How well do first-principles methods describe Rb3Sb2Br9 (P-3m1)?

Band gap. Experiment gives 2.48 eV (optical gap, at an unstated temperature). Calculations give 1.70 eV with DFT (PBEsol), 1.94 eV with DFT (PBE), 1.87 eV with r2SCAN with spin-orbit coupling, on the r2SCAN+rVV10 structure, 2.54 eV with HISS, on the r2SCAN+rVV10 structure, 2.20 eV with HSE06 with spin-orbit coupling, on the r2SCAN+rVV10 structure, 2.33 eV with HSE06 hybrid DFT, 3.18 eV with r2SCAN0, 2.07 eV with r2SCAN meta-GGA, 2.80 eV with B3LYP, on the r2SCAN+rVV10 structure, 2.85 eV with GLLB-SC, on the r2SCAN+rVV10 structure, 4.72 eV with CAM-B3LYP, on the r2SCAN+rVV10 structure, 1.79 eV with optB88-vdW, 2.29 eV with HSEsol and 1.77 eV with rev-vdW-DF2.

Lattice constant a. Measurements give 7.939 Å (diffraction). Calculations give 7.987 Å with PBE0, 7.767 Å with rev-vdW-DF2, 7.748 Å with optB86b-vdW, 7.815 Å with r2SCAN+D4, 8.187 Å with B3LYP, 7.995 Å with vdW-DF2, 8.024 Å with DFT (PBE), 7.535 Å with DFT-LDA, 7.865 Å with r2SCAN0, 7.759 Å with DFT (PBEsol), 7.869 Å with r2SCAN meta-GGA, 7.862 Å with MS2, 7.979 Å with HSE06 hybrid DFT and 7.827 Å with revPBE+D3.

Lattice constant c. In the lab it is 9.718 Å (diffraction). Calculations give 9.652 Å with PBE+D3, 9.944 Å with vdW-DF2, 9.597 Å with r2SCAN+rVV10, 9.96 Å with B3LYP, 9.833 Å with DFT (PBE), 9.589 Å with DFT (PBEsol), 9.415 Å with DFT-LDA, 9.749 Å with PBE0, 10.2 Å with RPBE, 9.749 Å with HSE06 hybrid DFT, 9.626 Å with vdW-DF-cx, 9.666 Å with r2SCAN0, 9.624 Å with r2SCAN+D3 and 9.687 Å with r2SCANh.